DFT results

Formula; Space group; Case; Method; Result; lab value
Cr2La2Ba5O11; I4/mmm; -; r²SCAN+U; cell volume per atom 16.4 Å³ per atom; -
Li3Cs3SbAs; R3m; -; r²SCAN; magnetic moment 0.00 μB/atom; -
PbAlF5; P4/nmm; -; HSE06; calculated Eg (direct) 6.24 eV; -
Zr6SiI12; R-3; -; HSE06; calculated Eg (direct) 0.36 eV; -
HgCuBiOSe2; P2_1/m; -; HSE06; calculated Eg (direct) 0.48 eV; -
GaO2H; Cm; -; r²SCAN; ΔHf -1.71 eV per atom; GaO2H (Pnma): formation enthalpy -705.1 kJ/mol (powder, from solubility measurements and heat-capacity entropy)
CoLi2O3; C2/m; j: 0.3, double counting: following, kelvin: 600; PBEsol+DMFT at 600 K with J = 0.3 eV; magnetic-ion share of the DMFT DOS at the gap edge where that share is smaller (0 if gapless or if a wide band sets the gap) 0.0 %; -
Ni4CuO5; I4/m; -; r²SCAN+rVV10; ΔHf -1.09 eV per atom; -
Hg3AsTeBr; P3; -; r²SCAN+rVV10; cell volume per atom 31.9 Å³ per atom; -
RuCrMn2O6; R3; -; r²SCAN+U; magnetic moment 1.00 μB/atom; -
AuLuO2; P6_3/mmc; -; DD-r²SCANH with spin-orbit coupling; calculated bandgap 3.72 eV; -
Th2MnS5; C2/c; -; r²SCAN+rVV10; "mass per unit volume 6.46 g/cc; formation energy ΔEcp relative to the most competing phases 1 meV/atom; cohesive energy 5.96 eV per atom"; -
GeF2; P2_12_12_1; compare: mixture; RPBE; "V_RPBE 25.65 Å³ per atom; energy of formation E_f at the RPBE level -2.061 eV per atom"; volume 16.73 Å³/atom (diffraction), formation enthalpy -157.35 kcal/mol, or -2.2745 eV/atom (298 K)
CrPb2O5; C2/m; -; r²SCAN; "mass per unit volume 6.98 g/cc; formation energy ΔEcp relative to the most competing phases -30 meV/atom; cohesive energy 4.59 eV per atom"; density 7.073 g/cm³ (phoenicochroite, from unit cell, X-ray)
double perovskite RuErSr2O6; -; -; r²SCAN; "max. AM spin splitting 0.10 eV; mean altermagnetic band splitting 0.013 eV; stabilization energy of the best altermagnetic state over the best non-altermagnetic state 0.4 meV per magnetic atom"; -
MnNiGe2O6; Cmcm; -; a learned potential, on a structure that the potential relaxed and DFT didn't; "equilibrium volume V0 from ML force field relaxation only (no DFT relaxation) 11.01 Å³ per atom; E_f (MLIP energy and geometry, not DFT-relaxed) -1.829 eV per atom; machine-learned force field energy above the hull of competing phases (MLFF-optimised geometry, not optimised by DFT) 94 meV/atom"; -